{"formula": "NbAu2", "sg": "P6/mmm, No. 191", "measured": "volume 16.89 Å³/atom (diffraction)", "xc": "optB86b-vdW", "average volume per atom [A^3/atom]": 17.2}
{"formula": "Ta2Ru3", "sg": "Fmmm", "xc": "r2SCAN+D3(BJ)-ATM", "average volume per atom [A^3/atom]": 15.5}
{"formula": "zinc selenide", "case": "+3% [111] uniaxial strain", "measured": "unstrained ZnSe (F-43m): volume 22.76 Å³/atom (diffraction)", "xc": "GAM", "average volume per atom [A^3/atom]": 25.3}
{"formula": "LaThN2I", "sg": "P2_1/m, No. 11", "xc": "HISS+SOC", "average volume per atom [A^3/atom]": 25.9}
{"formula": "W2Co", "sg": "Cmmm, No. 65", "xc": "r2SCAN", "average volume per atom [A^3/atom]": 14.0}
{"formula": "CSi3", "sg": "C2/m", "xc": "PET-OMat-S (machine-learned potential)", "average volume per atom [A^3/atom]": 15.1}
{"formula": "Te2Se", "sg": "R3m, No. 160", "xc": "MACE-MPA-0+D3(BJ) (machine-learned potential)", "average volume per atom [A^3/atom]": 29.2}
{"formula": "MgHgSnPbP4", "sg": "I-4, No. 82", "xc": "r2SCAN", "average volume per atom [A^3/atom]": 26.0}
{"formula": "Ti3C2N", "sg": "P-3m1, No. 164", "xc": "OFR2", "average volume per atom [A^3/atom]": 9.9}
{"formula": "magnesium metavanadate", "sg": "C2/m, No. 12", "case": "(010) plane strained biaxially by -1.6%", "measured": "unstrained MgV2O6 (C2/m): volume 11.28 Å³/atom (diffraction)", "xc": "PBEsol", "average volume per atom [A^3/atom]": 12.8}
{"formula": "Zn3SSe2", "sg": "Imm2, No. 44", "xc": "r2SCAN+SOC", "average volume per atom [A^3/atom]": 21.6}
{"formula": "CoMg", "sg": "Pm-3m", "measured": "CoMg (Fd-3m): volume 15.57 Å³/atom (diffraction)", "xc": "HISS", "remark": "doubtful", "average volume per atom [A^3/atom]": 16.9}